{"formula": "GaBNP", "sg": "P3m1", "case": "at 4 GPa", "xc": "vdW-DF-C09", "volume [Å³/atom]": 12.2}
{"formula": "Sn8AuPd", "sg": "C222, No. 21", "case": "(001) in-plane biaxial strain of -1%", "xc": "GGA-PBEsol", "cell length a [Å]": 6.400, "unit-cell parameter b [Å]": 11.39, "c [Å]": 6.547, "crystal density [g/cm³]": 8.720, "average nearest-neighbour interatomic distance [Å]": 2.787, "minimum distance from Pd to its nearest neighbors [Å]": 2.776}
{"formula": "GaIn4As2Sb3", "sg": "R3m, No. 160", "xc": "GGA-PBEsol", "volume [Å³/atom]": 30.8}
{"formula": "Al2SeS", "case": "sheet", "xc": "HSE06 hybrid DFT", "calculated lowest direct band-gap energy E_dir [eV]": 2.805}
{"formula": "TiZrSr2O6", "sg": "Pmm2, No. 25", "xc": "GGA-PBEsol", "calculated electronic band gap [eV]": 2.57}
{"formula": "half-Heusler PtScSb", "sg": "F-43m, No. 216", "xc": "GW (G0W0 from PBE)", "calculated lowest direct band-gap energy E_dir [eV]": 0.925}
{"formula": "Sn2SrSi2", "sg": "P-3m1, No. 164", "case": "+2.25% [0001] uniaxial strain, lateral dimensions fixed", "xc": "GGA-PBE", "remark": "doubtful", "density of states within about 0.2 eV of the Fermi energy [states/eV per atom]": 0.273}
{"formula": "cuprite (Cu2O)", "xc": "GGA-PBE", "volume [Å³/atom]": 13.4, "measured": "volume 12.96 Å³/atom (diffraction)"}
{"formula": "PtCuAl", "sg": "Imm2", "xc": "PET-OMat-S (machine-learned potential)", "Voigt–Reuss–Hill shear modulus [GPa]": 55.61, "isotropic Young's modulus in the Voigt–Reuss–Hill (VRH) scheme [GPa]": 149.9, "Hill-averaged Poisson ratio": 0.347, "longitudinal acoustic velocity (polycrystalline average) [km/s]": 4.558, "polycrystalline transverse sound velocity [km/s]": 2.203, "elastic Debye temperature θD [K]": 307.4}
{"formula": "SnCaO3", "sg": "R-3, No. 148", "xc": "GGA-PBEsol", "remark": "doubtful", "hole effective mass mh* harmonically averaged over directions [m0]": 2.149}
{"formula": "WO3", "sg": "P-42_1m, No. 113", "xc": "r2SCAN meta-GGA", "energy relative to the P4/ncc phase [meV per atom]": -0.990}
{"formula": "Pt3RuGeSi3", "sg": "Pm, No. 6", "xc": "GGA-PBE", "volume [Å³/atom]": 15.3}